DFT results

Task: estimate the DD-r2SCANH result for Ga2GeSe in I-42d (at 4 GPa).
Answer: theoretical band gap 1.54 eV

Task: estimate the LDA result for InSc2N3 in #119 (on the lattice of InGa2N3).
Answer: theoretical band gap 1.96 eV

Q: What does optB88-vdW give for PtSi4C4Sn in #156?
A: The theoretical band gap is 0.00 eV.

Q: What does PET-OMat-S+D3(BJ) (machine-learned potential) give for CdPSeTe2 in #12?
A: The energy of formation is -0.12 eV/atom.

Q: What does r2SCAN give for CsRb2InBrCl3 in #6 (remark: doubtful)?
A: The hole mass (harmonic mean over directions) is 2.420 m_e.

In experiments on unstrained ZnTe (zinc blende, F-43m), the highest zone-centre phonon is 177 cm⁻¹ (single crystal, 300 K, off-resonance Raman).
Q: What does MACE-MPA-0 (machine-learned potential) give for wurtzite zinc telluride (+2% biaxial strain in the (11-20) plane) (remark: without LO-TO splitting)?
A: The top optical phonon is 161 cm-1.

Task: estimate the r2SCANh result for Li3AgBr2 in I4/mmm.
Answer: theoretical smallest direct gap 0.800 eV

Q: What does r2SCAN give for CsInO2 in #166?
A: The mean electronic relative permittivity is 4.201, the long-wavelength refractive index (mean over directions) is 2.050 and the birefringence (extraordinary less ordinary index) is -0.094.

Q: What does PBEsol give for K2CdSiTe4 in #121 (+3.6% shear strain between [110] and [001])?
A: The lowest optical phonon at the zone centre (negative if imaginary) is 39.87 cm⁻¹.

Task: estimate the PET-OMat-S (machine-learned potential) result for LiCaAs in #187.
Answer: shear modulus (Hill average) 26.40 GPa, Young's modulus (Hill average) 65.39 GPa, elastic constant C11 96.41 GPa, elastic constant C12 29.22 GPa, elastic constant C13 8.69 GPa and elastic constant C33 91.56 GPa

Task: estimate the PET-MAD-S 1.6 (machine-learned potential) result for Cs2SrSn2SeS3 in Cm.
Answer: bulk modulus 21 GPa

Q: What does r2SCAN give for TaMoZn4 in #216?
A: The density of states within about 0.2 eV of the Fermi level is 0.377 states/eV per atom, the Drude plasma energy (mean over directions) is 3.501 eV and the resistivity times mean free path, ρλ (mean over directions) is 17.58 10⁻¹⁶ Ω m².

Task: estimate the HSEsol result for Cu2InBTe2Se2 in #1.
Answer: theoretical band gap 1.61 eV

Task: estimate the PBEsol result for GaAl2P2Sb in #119 (+3% biaxial strain in the (001) plane).
Answer: lowest optical phonon at the zone centre (negative if imaginary) 73.75 cm⁻¹, mean lattice thermal conductivity at 300 K 22.72 W/(m K), lattice thermal conductivity across the c axis at 300 K 27.07 W/(m K) and mean lattice thermal conductivity at 300 K with a single isotope of each element 23.30 W/(m K)

Experimentally, unstrained Ga2O3 (α, corundum, R-3c) has a band gap of 5.1 eV.
Task: estimate the HSE06 result for α-Ga2O3 in R-3c (+1% biaxial strain in the (10-10) plane).
Answer: theoretical band gap 4.40 eV

Q: What does PBEsol on HSE06 bands + spin-orbit coupling give for chalcopyrite silver aluminum selenide?
A: The electron mobility at 300 K (mean over directions) is 568.9 cm²/(V s), the electron mobility at 300 K (in the basal plane) is 554.4 cm²/(V s), the electron mobility at 300 K (along c) is 597.8 cm²/(V s), the hole mobility at 300 K (mean over directions) is 34.88 cm²/(V s), the hole mobility at 300 K (in the basal plane) is 29.57 cm²/(V s) and the hole mobility at 300 K (along c) is 45.49 cm²/(V s).

Task: estimate the r2SCAN result for Ag2B2SeTe3 in C2.
Answer: volume 22.9 Å³/atom

Q: What does rev-vdW-DF2 give for CaAsN in #11?
A: The bulk modulus is 62 GPa.

Q: What does HSE12s give for TaVPt6 in #65 (+2.4% biaxial strain in the (001) plane)?
A: The volume is 15.7 Å³/atom.

Q: What does HSE06 give for In3GaP3As in #6 (-1.5% biaxial strain in the (001) plane)?
A: The longest distance from In to its first shell of neighbours is 2.629 Å and the strain normal to the (001) plane is 1.007 %.

Task: estimate the r2SCAN result for Hf2Ru6B in #225 (on the lattice of Nb2Ru6B).
Answer: phonon-limited resistivity at 300 K 33.9 μΩ cm

Task: estimate the LDA result for TiFe2Co2Au in #44 (remark: doubtful).
Answer: net moment 1.04 μB/atom

Q: What does HSE06 give for LaYS2 in #123?
A: The theoretical band gap is 0.00 eV.

Task: estimate the PBEsol result for SrIrGe2 in R-3m.
Answer: density of states within about 0.2 eV of the Fermi level 0.590 states/eV per atom and mean Fermi velocity 4.142 10⁵ m/s